DFT results

ReW5NaAsTe7 in P1
functional: r²SCAN
D_calc: 9.28 g cm⁻³
decomposition energy (negative if stable): 63 meV atom⁻¹
cohesive energy: 4.64 eV atom⁻¹
density of states at the Fermi level: 0.39 per eV per atom

Al4GaAs5 in Cmc21, sulfur at the arsenic position (S_As)
functional: the study of a defect in HSE06 (with r²SCAN+rVV10's lattice and size correction)
HSE06 defect acceptor level above the VBM: 2.04 eV

SnPt2Hf2Ge(120) surface in Pmn21
functional: r²SCAN+rVV10
surface energy γ: 1.6 J m⁻²

KIrGe in P4/nmm
functional: r²SCAN
D_calc: 6.99 g cm⁻³
decomposition energy (negative if stable): -80 meV atom⁻¹
cohesive energy: 4.33 eV atom⁻¹
density of states at the Fermi level: 0.14 per eV per atom

CrGaO3 in R-3, ion: O, by: vacancy, directions: 1
functional: a learned potential (on structures that it relaxed and DFT didn't)
O vacancy migration barrier along the lowest-energy path (machine-learning potential): 1.37 eV

Cu2AgSbSe4 in I-42m
functional: a learned potential, on slabs that it relaxed and DFT didn't
area-weighted surface energy of the Wulff shape (MLIP-relaxed slabs, no DFT relaxation): 0.44 J m⁻²
surface area share of the dominant form in the equilibrium morphology (slabs relaxed by ML potential, not DFT): 55 %
flatness of the Wulff construction from slabs optimized with a machine-learned interatomic potential and not with DFT: 1.21
elongation of the equilibrium crystal shape from slabs relaxed with a machine-learned potential rather than DFT: 1
sphericity Ψ of the Wulff construction from slabs optimized with a machine-learned interatomic potential and not with DFT: 0.93

CrGaFeO4 in Imma
functional: r²SCAN+U
O₂ evolution overvoltage: 0.71 V
Gibbs free energy change for converting adsorbed OH to adsorbed O: 1.49 eV
free energy of adsorption ΔG_ads of OH: 0.28 eV

VNiCuO4(001) surface in Imma, slab: large
functional: the study of adsorption in HSE06 (starting from r²SCAN+rVV10's structures)
HSE06 adsorption energy of CO: -0.36 eV

VBiBa2O6(010) surface in Cmc21
functional: r²SCAN
surface energy γ: 0.5 J m⁻²

InCuSeS(012) surface in I212121
functional: RPBE
ΔE_H (RPBE): 0.17 eV

VHgO3(101) surface in P-1
functional: r²SCAN+rVV10
surface energy γ: 0.6 J m⁻²

Fe5Ga3 in Cmmm
functional: r²SCAN
theoretical band gap: 0.0 eV

InBiS3 in Pm
functional: HSE06
theoretical minimum direct band gap: 2.73 eV
theoretical Eg^SOC: 1.71 eV
experiment: InBiS3 (Pnma): band gap 1.3 eV (film, 500 nm, optical absorption)

Hf2PbO6 in Pbcn
functional: r²SCAN
volume: 13 Å³ per atom

La3Zn3Ge2SbO14 in P321
functional: HSE06
theoretical band gap: 4.8 eV

Al2InScO6(2-1-16) surface in R3
functional: r²SCAN
remark: may be polar
surface energy γ: 1.8 J m⁻²